Computed values

AM05 run on TiCrNiAl (F-43m), -2.4% uniaxial strain along [001] finished: volume = 13 Å³/atom
DFT-r2SCAN run on MgHg5Se4Te2 (P3m1), lattice parameters set to MgCd5Se4Te2 values (remark: without LO-TO splitting) finished: highest zone-center phonon = 253 cm-1
MACE-MPA-0 (machine-learned potential) run on Sr2Ge3Al (P-6m2) finished: lowest optical phonon at the zone centre (negative if imaginary) = -46.98 cm⁻¹
mBEEF run on BSF (Amm2) (remark: doubtful: it includes the strain energy of another functional's geometry) finished: formation energy = -1.6 eV/atom
DFT-HSE06 run on Zr2PdAu (P4/mmm) finished: calculated band gap = 0.0 eV
DFT-HSE06 run on Hf2TiFe6Sn3 (Immm) finished: calculated band gap = 1.6 eV
DFT-r2SCAN run on CdRh2In (Fm-3m) finished: lowest optical phonon at the zone centre (negative if imaginary) = 154.5 cm⁻¹
vdW-DF2 run on Ba2LuPO6 (Fm-3m) (remark: doubtful) finished: hole mass (harmonic mean over directions) = 1.796 m_e
DFT-r2SCAN run on Al3NAs2 (I-4m2), at 16 gigapascals (remark: without LO-TO splitting) finished: highest zone-center phonon = 629 cm-1
revTPSS run on Mg4Rh3Ni (R-3m) finished: formation energy = -0.3 eV/atom
DFT-PBEsol run on Ti3Mg2 (R-3m), (0001) plane strained biaxially by -1.6% finished: volume = 18 Å³/atom
r²SCAN+D3(BJ)-ATM run on Ba2AlTaO6 (Fm-3m), at 2 gigapascals (remark: without LO-TO splitting) finished: highest zone-center phonon = 800 cm-1
r²SCAN+rVV10 run on MgSn3O4 (Pmm2) finished: lattice constant a = 3.771 Å, lattice constant b = 7.604 Å, lattice constant c = 4.760 Å, density = 5.406 g/cm³, mean distance to the nearest neighbour = 2.094 Å
DFT-HSE06 run on MgZn2O3 (I4/mmm), (001) plane strained biaxially by +2.25% finished: calculated band gap = 3.2 eV [experiment: MgZn2O3 (alloy, P63mc): band gap 3.99 eV (film, optical transmission)]
DFT-r2SCAN run on orthorhombic LaGaO3 (Pnma) finished: static dielectric constant = 27 [experiment: static permittivity 25 (perovskite, 298 K)]
BEEF-vdW run on Ru5Ir (P-62m) (remark: doubtful) finished: density of states within about 0.2 eV of the Fermi level = 0.845 states/eV per atom
DFT-r2SCAN run on Sc4Cu4O4SSe3 (P4mm) finished: volume = 14 Å³/atom
DFT-PBEsol run on LiSbO2 (C2/c) (remark: without LO-TO splitting) finished: highest zone-center phonon = 588 cm-1
DFT-HSE06 run on RbKAg2Se2 (P4mm) (remark: doubtful: it includes the strain energy of another functional's geometry) finished: formation energy = -0.8 eV/atom
SevenNet-l3i5+D3(BJ) (machine-learned potential) run on SrVF6 (R-3m), +2% biaxial strain in the (11-20) plane, other dimensions held finished: lowest optical phonon at the zone centre (negative if imaginary) = 32.04 cm⁻¹
rev-vdW-DF2 run on SnSi2Ge2 (Cm), at 0.5 gigapascals finished: calculated band gap = 0.2 eV
r²SCAN+SOC run on BaCaCdAg (Amm2) finished: calculated band gap = 0.0 eV
DFT-PBEsol run on Al5PAsSb3 (Imm2) (remark: doubtful) finished: mean electronic relative permittivity = 10.98, long-wavelength refractive index (mean over directions) = 3.314
DFT-HSE06 run on Gd3ZrO (P-4m2) (remark: doubtful: the cells may be in different spin or electronic states, so their differences needn't come from the stated change) finished: volume = 24 Å³/atom
DFT-PBEsol run on MgTlAsCl6 (P312) finished: volume = 28 Å³/atom
DFT-PBEsol run on Ag2ZnSiS3Se (Cm) (remark: doubtful) finished: hole mass (harmonic mean over directions) = 0.808 m_e
rSCAN run on L12 TiCo3 (Pm-3m) (remark: doubtful) finished: volume = 11 Å³/atom [experiment: volume 11.80 Å³/atom (diffraction)]
BEEF-vdW run on Ti6PdSn2 (P-62m) finished: density of states within about 0.2 eV of the Fermi level = 1.047 states/eV per atom
MN15 run on SrZnCdF6 (P312), +1% biaxial strain in the (0001) plane finished: volume = 15 Å³/atom
LDA (VWN) run on LaNiSb (F-43m), lattice parameters set to LuNiSb values finished: largest spin moment on one atom = 0.000 μB
r²SCAN+SOC run on Zn3Si (Cmmm) finished: volume = 15 Å³/atom
DFT-HSE06 run on Zr2SeS (Imma) finished: formation energy = -1.5 eV/atom